Simulation summary

When tetragonal ZrO2 is calculated with PET-OMat-S+D3(BJ) (machine-learned potential), the volume is 11.3 Å³/atom. Experiment gives it a volume of 11.13 Å³/atom (diffraction). When KGdIr2S6 (P4/mmm) is calculated with PET-OMat-S (machine-learned potential), the volume is 20.4 Å³/atom. We ran GGA-PBEsol on HfN (P63/mmc, hexagonal) (under 10 GPa) and found that its volume is 11.0 Å³/atom. Experiment gives HfN (Fm-3m) at ambient pressure a volume of 11.53 Å³/atom (diffraction). We ran DFT-LDA on TaNbC2 (R-3m) (+2.25% biaxial strain in the (0001) plane) and found that its volume is 11.0 Å³/atom. We ran CHGNet 0.3.0 (machine-learned potential) on CrO (P42/mmc, tetragonal) (-1.6% isotropic strain within the (001) plane) and found that its volume is 12.4 Å³/atom. When InGaAlAs3 (P3m1) is calculated with r2SCAN+D3(BJ), the volume is 24.3 Å³/atom. When ordered PbS0.875Se0.125 (P2/m, monoclinic) (-1.5% isotropic strain within the (001) plane) is calculated with MACE-MPA-0 (machine-learned potential), the volume is 27.2 Å³/atom. When ordered GaTe0.5Se0.5 (P-3m1, trigonal) (-3.6% [0001] uniaxial strain) is calculated with optB88-vdW, the volume is 27.7 Å³/atom. We ran GGA-PBE on ScBa2TaO6 (P4/mmm, tetragonal) (P4/mmm site ordering, fraction of unlike pairs = 67%) and found that its volume is 14.4 Å³/atom. When K3SbO4 (I-43m) is calculated with GGA-PBEsol, the volume is 18.5 Å³/atom. When Ba3WS6 (Fm-3m) is calculated with GGA-PBE, the volume is 29.5 Å³/atom. We ran PBE+U on NaNi2O3 (C2/m, monoclinic) and found that its volume is 9.9 Å³/atom.